| Compound | Space group | System | Method | Remark | ρ(300 K) [uOhm cm] | measured |
|---|---|---|---|---|---|---|
| Cr3Si-type Nb$_{3}$Sb | - | +2.4% equibiaxial strain in (110) | PBEsol | - | 72.1 | unstrained Nb3Sb (Pm-3n): resistivity = 72 μΩ cm (single crystal, 300 K, four-probe ac) |
| tetragonal MgPt$_{6}$Ga | P4/mmm, No. 123 | - | r2SCAN | - | 23.0 | - |
| rhombohedral Y$_{4}$Ga$_{2}$Al | R$\bar{3}$m, No. 166 | using the Ca$_{4}$Ga$_{2}$Al cell parameters | PBEsol | doubtful | 203.9 | - |
| tetragonal TaV$_{2}$Mo$_{5}$ | I4/mmm, No. 139 | - | PBEsol | - | 4.9 | - |
| cubic TiW$_{2}$ | Fd$\bar{3}$m, No. 227 | - | PBEsol | - | 12.5 | - |
| hexagonal Sc$_{3}$ZnAl$_{3}$Si$_{2}$ | P$\bar{6}$2m, No. 189 | - | PBEsol | - | 40.5 | - |
| orthorhombic TaAlB | Cmcm, No. 63 | using the MoAlB cell parameters | PBEsol | - | 13.6 | - |
| CuAl3 | C2/m | - | PBEsol | - | 5.0 | - |
| MgSi | Pnma | - | PBEsol | - | 40.1 | - |
| orthorhombic TiTa$_{2}$B$_{4}$ | Immm, No. 71 | - | r2SCAN | - | 9.4 | - |
| Ru2GaP | P4/mmm | - | r2SCAN | - | 7.2 | - |
| cubic TiRu$_{2}$In | Fm$\bar{3}$m, No. 225 | - | PBEsol | - | 36.4 | - |